Calculated properties

Crystal; Space group; observed; Functional; Bulk modulus B0 [GPa]
Ba19In9N9; C2/m; -; r²SCAN+rVV10; 29
IrMoTi3; Cmcm, orthorhombic; -; PBEsol; 186
rhombohedral AlLaO3; -; bulk modulus = 190 GPa; r2SCAN; 201
CuNd2Te4; P21, monoclinic; -; r²SCAN+rVV10; 54
NbMnPd6; P4/mmm; -; r2SCAN; 183
Mg3Cu2Si2; Pbcm; -; r2SCAN; 79
Ca2O17P6; P21, monoclinic; -; r²SCAN+rVV10; 39
Ga7Li2; Cm, monoclinic; -; r2SCAN; 54
C27NiSi26; F-43m, cubic; -; r2SCAN; 225
Al2Ir3Ti3; R3m, rhombohedral; -; r2SCAN; 208
CdHg3S4; I-42m, tetragonal; -; r²SCAN+rVV10; 62
S4SiTl4; Cc, monoclinic; -; r2SCAN; 17
B2 FeV; -; bulk modulus = 176 GPa (ultrasonic pulse-echo); r2SCAN; 108
MnGe3S8F48; C2/m; -; r²SCAN+rVV10; 18
Ho4Ni3Zn; Pmm2, orthorhombic; -; r2SCAN; 80
MoO6Y3; R-3, rhombohedral; -; r²SCAN+U; 159